DFT results

Calculations on Ta₂O₅ (ditantalum pentoxide) (space group Cmmm) (-1% (100) biaxial strain) with DFT (PBE) yield a V/N of 14 Å3/atom. In the lab, unstrained Ta2O5 (Pmmm) shows a volume of 12.73 Å³/atom (diffraction).
Calculations on Ge2ZnO3 (space group C2/m) with rev-vdW-DF2 yield a calculated electronic band gap of 2.0 eV.
With PBE0@PBE, we obtain for Ga₃PAs₂ (space group P3m1) (+1% (0001) biaxial strain) a calculated electronic band gap of 1.8 eV.
Calculations on NbTa₃Si₄ (space group Pmmm) (pressurized to 5 GPa) with DFT (r2SCAN) (remark: doubtful) yield a lattice parameter c of 9.320 Å and a maximum distance from Ta to its first-shell neighbors of 3.148 Å.
Calculations on LiFeP (space group P4/nmm) (+3% uniaxial strain along [001]) with DFT (r2SCAN) yield an avg. transverse strain ε_T of -0.444 %.
With GW (G₀W₀@PBE), we obtain for Li₄PCl (space group R-3m) (+2% (0001) biaxial strain) a calculated minimum direct energy gap of 1.894 eV.
Calculations on Ge₂SiN₄ (space group P2₁/m) (+0.75% (001) biaxial strain) with PBE+D3(BJ) yield a calculated minimum direct energy gap of 2.936 eV.
Calculations on MoSeTe (space group P-6m2) (uniaxially strained by +1.5% along [1-100]) with hybrid DFT (HSE06) yield a calculated electronic band gap of 0.8 eV.
Calculations on rutile-type iridium(IV) oxide (uniaxially strained by -2% along [110]) with DFT (PBEsol) (remark: without LO-TO splitting) yield a top zone-centre optical mode of 798 cm⁻¹. As measured, unstrained IrO2 (rutile, P42/mnm) has a highest zone-centre phonon of 752 cm⁻¹ (A1g, highest of Raman-active modes only, Raman scattering).
Calculations on Nb₂O₅ (diniobium pentoxide) (space group Pbam) with DFT (PBE) yield a CBM effective mass of 1.00 m₀. In the lab, Nb2O5 (phase not stated) shows an electron mass of 3 m_e (density-of-states).
With DFT (PBEsol), we obtain for Ca2CuNiO6 (space group P4/mmm) a net magnetization of 0.1 μB/atom.
Calculations on In₃Ga₂AlP₆ (space group Cm) with DFT (PBE) yield a mean distance between the phosphorus site and the 4 closest atoms of 2.484 Å.
With DFT (PBE), we obtain for MoAl₂ (space group I4₁/amd) (pressurized to 4 GPa) a V/N of 15 Å3/atom.
With PBE+U, we obtain for La₂ZnVO₆ (space group R-3) a largest local magnetic moment (spin contribution) of 0.980 μB.
Calculations on RuIrCuNi (space group P4mm) with DFT (PBEsol) yield a ΔE_f of 0.1 eV/atom.
Calculations on CsCl-type SiRu with MACE-MPA-0 (machine-learned potential) yield a V/N of 13 Å3/atom.
Calculations on MnHg₂Ga₂ (space group Fmmm) with DFT (PBEsol) (remark: not the ground state) yield a V/N of 20 Å3/atom.
With DFT (LDA), we obtain for B₆N₅Sb (space group Cm) a density of states N(E) averaged over approximately E_F ± 0.4 eV of 0.148 states/eV per atom.
With SCAN, we obtain for CdPbSe2 (space group P4mm) (at 4 GPa) a density of states N(E) averaged over approximately E_F ± 0.2 eV of 0.150 states/eV per atom and an average v_F of 4.267 10⁵ m/s.
Calculations on YCr₆Ge₆ (space group P6/mmm) (uniaxially strained by -0.5% along [0001]) with DFT (PBE) yield a density of states N(E) averaged over approximately E_F ± 0.4 eV of 0.789 states/eV per atom.
With DFT (r2SCAN), we obtain for a nanosheet of GeSb₂Se₂Te₂ (uniaxially strained in-plane by +2%, normal to a shortest lattice vector) a calculated electronic band gap of 0.5 eV.
With PBE0@PBE, we obtain for Zr₂Se₃S (space group Cm) a calculated electronic band gap of 1.5 eV.
With DFT (PBEsol), we obtain for clausthalite (lead monoselenide) a lattice parameter along the a axis of 6.094 Å, a density of 8.399 g/cc and a mean nearest-neighbour distance of 3.047 Å. In the lab, PbSe (Fm-3m) shows a = 6.124 Å (cubic, 299 K) and a density of 8.15 g/cm³ (300 K).
With SevenNet-l3i5 (machine-learned potential), we obtain for Nb₃Sn (niobium-three-tin) (space group Pm-3m) (-1% (111) biaxial strain) a V/N of 19 Å3/atom. When unstrained Nb3Sn (Pm-3n) is measured, the volume is 18.33 Å³/atom (diffraction).